{"formula": "(211)-oriented Zn2GeSiP4 surface", "sg": "I-4", "xc": "r2SCAN+rVV10", "surface energy [J/m2]": 1.18}
{"formula": "Ba3ScBi3", "sg": "Cmce", "xc": "HSE", "calculated band gap [eV]": 1.24}
{"formula": "Ni2V2O7", "sg": "C2/m", "xc": "r2SCAN+U", "formation energy [eV/atom]": -1.94}
{"formula": "V4AlC3 MAX phase", "sg": "P63/mmc", "xc": "r²SCAN", "density [g/cm³]": 5.33, "energy above competing phases [meV/atom]": 13, "cohesive energy [eV/atom]": 6.25, "states at Fermi level [per eV per atom]": 0.39, "experiment": "density 5.16 g/cm³ (theoretical density from lattice parameters)"}
{"formula": "(131)-oriented BaCoO2 surface", "sg": "Cmcm", "xc": "r²SCAN", "surface energy [J/m2]": 0.81}
{"formula": "PrNiGa", "sg": "Pnma", "xc": "r²SCAN", "formation energy [eV/atom]": -0.56}
{"formula": "K2U3Te4O18", "sg": "P-1", "xc": "HSE", "calculated least direct gap [eV]": 3.89, "calculated band gap with spin-orbit coupling [eV]": 3.54, "density [g/cm³]": 5.96, "energy above competing phases [meV/atom]": -4}
{"formula": "W5InB18", "sg": "P3m1", "xc": "r²SCAN", "shear modulus [GPa]": 177, "Young's modulus [GPa]": 425}
{"formula": "CaLaMnNbO6", "sg": "Pc", "xc": "r2SCAN+U", "bulk modulus [GPa]": 150}
{"formula": "clinopyroxene MgGeO3", "xc": "HSE", "calculated least direct gap [eV]": 4.75, "experiment": "MgGeO3 (Pbca): optical gap 5.68 eV (polycrystal, 295 K, diffuse reflectance)"}
{"formula": "Ca4BiBr5", "sg": "C2/m", "xc": "r2SCAN+rVV10", "volume [Å³/atom]": 33.0}
{"formula": "anatase TiO2", "sg": "I41/amd", "case": "interstitial Co", "xc": "r2SCAN, against HSE06's band edges", "defect's deepest level, from the nearer band edge [eV]": 1.53}
{"formula": "LaGd7Nb8O32", "sg": "C2", "xc": "r²SCAN", "remark": "the magnetic order is undecided", "largest atomic moment [μB]": 6.88, "magnetisation [T]": 0.13, "lead of parallel spins over the best other order [meV per magnetic atom]": -1}
{"formula": "UCo3Si2", "sg": "C2/m", "xc": "GGA-PBEsol", "formation energy [eV/atom]": -0.57}
{"formula": "CaInI3", "sg": "Cmcm", "xc": "DD-r2SCANH with spin-orbit coupling", "calculated band gap [eV]": 4.10}
{"formula": "(310)-oriented Hf4NbN5 surface", "sg": "I4/m", "xc": "RPBE", "adsorption energy of O by RPBE [eV]": -1.41}
{"formula": "MgZr3C2", "sg": "P63/mmc", "case": "(0001) surface", "xc": "r²SCAN", "surface energy [J/m2]": 1.21}
{"formula": "Bi5Ir2O12", "sg": "C2/m", "xc": "r2SCAN+rVV10", "calculated band gap [eV]": 0.00}
{"formula": "Hf5NiAl3", "sg": "P63/mcm", "xc": "r²SCAN", "largest atomic moment [μB]": 0.55, "magnetisation [T]": 0.12, "size of the spin polarisation at Fermi level [%]": 30, "lead of parallel spins over the best other order [meV per magnetic atom]": 22}
{"formula": "(100)-oriented BiPdS surface", "sg": "P213", "xc": "the study of adsorption in HSE06+D4 (starting from r2SCAN's structures)", "adsorption energy of H by HSE06+D4 [eV]": -0.05, "adsorption energy of S by HSE06+D4 [eV]": 0.01, "adsorption energy of H less that of S by HSE06+D4 [eV]": -0.06}
{"formula": "LaMgCu2", "sg": "P63/mmc", "xc": "r²SCAN", "density [g/cm³]": 5.79, "energy above competing phases [meV/atom]": 28, "cohesive energy [eV/atom]": 3.51, "states at Fermi level [per eV per atom]": 0.74}
{"formula": "spinel CdSc2Se4", "xc": "r²SCAN", "energy of the cheapest swap of two unlike atoms [eV]": 1.28}
{"formula": "LiCaIr4Ge4", "sg": "P4/mmm", "xc": "r²SCAN", "formation energy [eV/atom]": -0.56}
{"formula": "melilite-type Ba2CdGe2O7", "xc": "r2SCAN+rVV10", "density [g/cm³]": 5.20, "energy above competing phases [meV/atom]": -6, "cohesive energy [eV/atom]": 5.13}